Computed values

SnC<sub>2</sub>O<sub>6</sub> (#21) by LDA -> calculated bandgap energy 1.77 eV
Ti<sub>2</sub>Sn<sub>2</sub>SSe<sub>7</sub> (#156) by HSEsol (remark: doubtful: the step to a band edge, which was taken from another method's bands, may not hold here) -> calculated bandgap energy 0.53 eV
K2Te (Fm-3m), at 1 GPa by GW (G0W0@LDA) -> calculated bandgap energy 3.71 eV
GeHfO4 (P-6m2) by HSE06+D3(BJ) -> calculated bandgap energy 6.08 eV
MnS (#166) by WC -> calculated bandgap energy 0.37 eV
In8TeSSe6 (R3m, rhombohedral), under biaxial strain of -2% in the (0001) plane by HSE06@PBE -> calculated bandgap energy 1.31 eV
Ba2InTaO6 (Fm-3m) by LAK -> calculated bandgap energy 4.87 eV
rock-salt LuS by revPBE -> calculated bandgap energy 0.00 eV
Al8Te2Se3S3 (Cm) by PBE0@PBE -> calculated bandgap energy 2.47 eV
MgZn6O7 (Imm2) by PBE -> calculated bandgap energy 0.88 eV
B1 ZnO by GW (G0W0@PBE) -> calculated bandgap energy 1.95 eV; vs measured: ZnO (phase not stated): band gap = 3.35 eV (bulk literature value)
Zn<sub>5</sub>Ca<sub>2</sub>O<sub>7</sub> (#160) by vdW-DF-cx -> calculated bandgap energy 1.19 eV
Li<sub>3</sub>PS<sub>4</sub> (#121), [110] axis strained uniaxially by -1% by HSE06@PBE -> calculated bandgap energy 4.01 eV
SnHfS<sub>2</sub>Se<sub>2</sub> (#156), -4.5% (0001) biaxial strain by LDA -> calculated bandgap energy 0.00 eV
MgGe2ZrO5 (P3m1), +1.5% biaxial strain in the (0001) plane by HSE06@PBE -> calculated bandgap energy 2.33 eV
ordered RuGe<sub>0.5</sub>Si<sub>0.5</sub> (#31), (001) plane strained biaxially by +1%, remaining dimensions unchanged by PBEsol -> calculated bandgap energy 0.00 eV; vs measured: unstrained RuGe0.5Si0.5 (alloy, P213): band gap = 0.2 eV (electrical transport)